HSE06 gives SnSrTeO<sub>6</sub> (P312) a calculated minimum direct energy gap of 4.726 eV.

evGW@r2SCAN predicts that ReZnO<sub>3</sub> (R-3) (lattice fixed to that of ZnMnO<sub>3</sub>) (remark: doubtful) has a calculated minimum direct energy gap of 0.469 eV.

LDA gives SnAl<sub>2</sub>BaO<sub>6</sub> (P-3m1) a calculated minimum direct energy gap of 1.710 eV.

LDA predicts that Rb2ZrBr5I (I4mm) has a calculated minimum direct energy gap of 2.230 eV.

DD-PBE0 predicts that Al<sub>2</sub>InN<sub>3</sub> (P3m1) (+2% strain along the [0001] axis, no transverse cell relaxation) has a calculated minimum direct energy gap of 2.196 eV.

DD-r2SCANH+SOC gives PtSn<sub>2</sub>HfS<sub>8</sub> (C2/m) ((100) biaxial strain, ε<sub>∥</sub> = +3%, ε<sub>⊥</sub> = 0) a calculated minimum direct energy gap of 1.954 eV.

HSE06 gives Nb<sub>2</sub>Ba<sub>2</sub>O<sub>7</sub> (C2/m) (-3% [010] uniaxial strain) a calculated minimum direct energy gap of 5.820 eV.

HSE06 predicts that ordered LaOCl<sub>0.5</sub>I<sub>0.5</sub> (P4mm) has a calculated minimum direct energy gap of 4.894 eV.

r²SCAN gives PbRb<sub>2</sub>GeBr<sub>6</sub> (R-3) (under 3 GPa) a calculated minimum direct energy gap of 1.428 eV.

DD-PBE0 predicts that chalcopyrite AlAgS<sub>2</sub> (I-42d) (+1% [001] uniaxial strain) has a calculated minimum direct energy gap of 3.385 eV. In experiments on unstrained AlAgS2 (chalcopyrite, I-42d), the band gap is 3.13 eV.

HISS+SOC gives PbSi<sub>6</sub>C<sub>7</sub> (R3m) a calculated minimum direct energy gap of 2.066 eV.

DSH gives Ag<sub>3</sub>As<sub>11</sub> (Cm) ((001)-plane biaxial strain: -1%) a calculated minimum direct energy gap of 1.161 eV.

HSE12s+SOC gives Ba<sub>4</sub>SbTe<sub>2</sub>Cl (I4/mmm) (lattice fixed to that of Sr<sub>4</sub>SbTe<sub>2</sub>Cl) a calculated minimum direct energy gap of 0.431 eV.

HSE06 gives CdSrCs<sub>2</sub>Cl<sub>6</sub> (Fm-3m) a calculated minimum direct energy gap of 5.627 eV.

HSE06 gives ordered Cd<sub>0.5</sub>Zn<sub>0.5</sub>S<sub>0.5</sub>Se<sub>0.5</sub> (P3m1) ((0001)-plane biaxial strain: -2.4%) a calculated minimum direct energy gap of 2.137 eV, a strain energy per atom of 9.883 meV/atom and a ⟨σ<sub>∥</sub>⟩ (tension positive) of -2.775 GPa. Measurements on Cd0.5Zn0.5S0.5Se0.5 (wurtzite, P63mc) find a band gap of 2.45 eV (film, 300 K, optical transmission).

HSE06 gives NiAs-type MgO (P6<sub>3</sub>/mmc) a calculated minimum direct energy gap of 6.250 eV. In experiments on MgO (Fm-3m), the band gap is 7.8 eV (direct).

r2SCAN+D3(BJ) predicts that ordered Mg<sub>0.25</sub>Hg<sub>0.75</sub>Se<sub>0.25</sub>Te<sub>0.75</sub> (R3m) (lattice fixed to that of MgCd<sub>3</sub>SeTe<sub>3</sub>) (remark: doubtful: the gap is so narrow that the bands may be crossed or inverted) has a calculated minimum direct energy gap of 0.042 eV.

GW (G0W0 from HSE06) predicts that ordered CaHg<sub>0.5</sub>Zn<sub>0.5</sub>Te<sub>2</sub> (R3m) has a calculated minimum direct energy gap of 1.659 eV.

TM predicts that CaSb2TiO6 (R3) has a calculated minimum direct energy gap of 2.838 eV.

DD-RSH-CAM+SOC gives AuAg<sub>2</sub>RbS<sub>2</sub> (C2/m) a calculated minimum direct energy gap of 3.659 eV.

PBEsol+D3 predicts that Rb<sub>2</sub>FCl (R-3m) (lattice fixed to that of Cs<sub>2</sub>FCl) has a calculated minimum direct energy gap of 4.383 eV.

GLLB-SC gives Bi<sub>2</sub>Ca<sub>2</sub>Ba (P-3m1) a calculated minimum direct energy gap of 2.355 eV.

B1WC gives Al<sub>2</sub>GaAs<sub>3</sub> (I-4m2) a calculated minimum direct energy gap of 2.059 eV.

revPBE0 gives SrB<sub>2</sub>Se<sub>4</sub> (Cccm) (lattice fixed to that of SrB<sub>2</sub>S<sub>4</sub>) a calculated minimum direct energy gap of 3.095 eV.